[SevenNet-0 (machine-learned potential)] Al5As3Sb2 (space group Imm2): E_f = -0.4 eV/atom
[PBE] hafnium silicate (space group P-4m2, no. 115) (remark: doubtful: it includes the strain energy of another functional's geometry): E_f = -2.5 eV/atom [experimental value: HfSiO4 (hafnon (zircon structure), I41/amd): formation enthalpy = -3.5422 eV/atom (298 K, drop solution calorimetry)]
[PBEsol] A15 PbV3 (space group Pm-3n, no. 223) (remark: doubtful: it includes the strain energy of another functional's geometry): E_f = 0.3 eV/atom
[PET-OMAD-S (machine-learned potential)] K5SCl3 (space group P-62m, no. 189): E_f = -1.5 eV/atom
[PBEsol+D3(BJ)] Al4PAs3 (space group Amm2, no. 38): E_f = -0.4 eV/atom
[PBE] hafnium titanate (space group P4/mmm, no. 123): E_f = -3.0 eV/atom [experimental value: HfTiO4 (orthorhombic alpha-PbO2 type, disordered, Pbcn): formation enthalpy = -2034 kJ/mol (powder, 298 K, oxide-melt solution calorimetry with tabulated oxide enthalpies)]
[SevenNet-l3i5+D3(BJ) (machine-learned potential)] KH2PO3S (space group Cm, no. 8): E_f = -1.6 eV/atom
[RPBE] PtCo4Fe3 (space group I4/mmm, no. 139) (remark: doubtful: it includes the strain energy of another functional's geometry): E_f = 0.0 eV/atom